compound	space group	functional	remark	magnetic moment [μB per atom]	expt.
RhLaGe<sub>3</sub>	I4mm, tetragonal	r²SCAN	-	0.0	-
Y<sub>3</sub>CHSe<sub>2</sub>	P6<sub>3</sub>/mmc, hexagonal	r²SCAN	-	0.0	-
orthorhombic indium orthovanadate	-	GGA-PBEsol	-	0.0	-
HfIr	Pnma	r²SCAN	-	0.0	-
Mn<sub>3</sub>LiO<sub>3</sub>F	Amm2, orthorhombic	r2SCAN+U	-	0.0	-
Tl<sub>7</sub>O<sub>2</sub>F<sub>3</sub>	R3m, rhombohedral	HSE06+D3	-	0.0	-
NiMnAs	P-62m, hexagonal	GGA-PBE	-	0.0	-
ScRe3OsSi2	Amm2	GGA-PBEsol	-	0.0	-
CrCsSe<sub>2</sub>	Fd-3m, cubic	GGA-PBE	-	0.8	-
Ru<sub>2</sub>PrSi<sub>2</sub>	I4/mmm, tetragonal	GGA-PBE	4f moments left out	0.0	net moment = 0.54 μB/atom (by magnetisation measurements, on a single crystal)
Os<sub>2</sub>HfSi<sub>2</sub>	I4/mmm, tetragonal	r²SCAN	-	0.0	-
IrRhGd<sub>2</sub>	Fm-3m, cubic	r²SCAN	-	3.5	-
NbCuLiBr<sub>7</sub>	C2, monoclinic	r2SCAN+rVV10	-	0.0	-
Cs3FeO3	C2/m	r2SCAN+rVV10	-	0.0	-
CsTe	Pnma	GGA-PBE	-	0.0	-
BeCoLuSi	Cmc2<sub>1</sub>, orthorhombic	r²SCAN	-	0.0	-